C₆H₂B₂Cl₂Se₄ (space group P-1), (001) biaxial strain, ε = -3%; r2SCAN+D3(BJ); cell parameter a 3.981 Å; unit-cell parameter b 7.087 Å; lattice parameter c 10.77 Å; crystal density 2.689 g/cm³; mean distance to the closest neighbouring atom 1.528 Å; shortest center-to-vertex distance in the Se coordination polyhedron 1.894 Å
Ag₂Co₂Ru (space group I4mm); PET-OMat-S (machine-learned potential); heat of formation 0.29 eV atom⁻¹
Ti (space group P6/mmm); r2SCAN meta-GGA; density of electronic states g(E) within roughly 0.2 eV on either side of the Fermi level 0.837 states/eV per atom; mean magnitude of the group velocity on the Fermi surface 2.146 10⁵ m/s; isotropic shear modulus μ (Hill approximation) 70.75 GPa; E_Hill 177.0 GPa; C11 210.5 GPa; C12 83.33 GPa [measured: shear modulus = 60 GPa (polycrystal, resonant ultrasound), Young's modulus = 152 GPa (polycrystal, resonant ultrasound), C11 = 178.9 GPa (300 K, measured polycrystal stiffness), C12 = 90.2 GPa (300 K, measured polycrystal stiffness)]
Bi₂Sb₄Se₉ (space group P-1); r2SCAN+rVV10 (remark: doubtful: it includes the strain energy of another functional's geometry); heat of formation -0.33 eV atom⁻¹